DFT results

| formula | space group | case | theory | remark | result | observed |
|---|---|---|---|---|---|---|
| Ti$_2$Ga | P6$_3$/mmc | - | DFT (r2SCAN) | without LO-TO splitting | highest Γ-point phonon frequency 305 cm⁻¹ | - |
| D0a NbNi$_3$ | - | +2% uniaxial strain along [010] | PET-OMAD-S (machine-learned potential) | without LO-TO splitting | highest Γ-point phonon frequency 268 cm⁻¹ | - |
| PdNiSi | P4$_2$/mmc | - | DFT (PBEsol) | - | compression modulus 183 GPa | - |
| NiWO4 | P2/c | - | B1WC | not the ground state | calculated band-gap energy 2.97 eV | optical gap 3.0 eV (from a Tauc plot that assumes an indirect gap, at room temperature, by optical absorption, on a platelet of compacted powder) |
| LiK2BiF6 | R-3 | - | DFT (PBEsol) | - | theoretical density 4.358 g/cc; average nearest-neighbour interatomic distance 2.217 Å; a-axis length 6.088 Å; lattice parameter c 14.54 Å; ⟨d$_{NN}$⟩ (F site, 2-fold coordination) 2.168 Å | - |
| PbHfSe$_3$ | P-1 | - | r2SCAN+rVV10+SOC | - | V/N 27.6 Å3/atom | - |
| Ca3MgCuAg | I4/mmm | - | r2SCAN+SOC | - | calculated band-gap energy 0.00 eV | - |
| YGaF$_6$ | R-3 | - | DFT (PBEsol) | - | V/N 16.1 Å3/atom | - |
| MnPt$_5$ | Cmmm | - | DFT-LDA | - | total magnetic moment per atom 0.73 μB/atom | - |
| TiMo$_2$Zr$_6$N$_3$ | C2/m | - | DFT-LDA | doubtful: it includes the strain energy of another functional's geometry | formation energy from the elements -0.99 eV atom⁻¹ | - |
| Ag$_2$CdTiS$_2$Se$_2$ | Fmm2 | - | DFT (PBEsol) | - | m$_h$* (harmonic average over directions) 0.793 m_0 | - |
| MgScAu$_2$Si$_2$ | P-6m2 | - | DFT-LDA | doubtful: it includes the strain energy of another functional's geometry | formation energy from the elements -0.67 eV atom⁻¹ | - |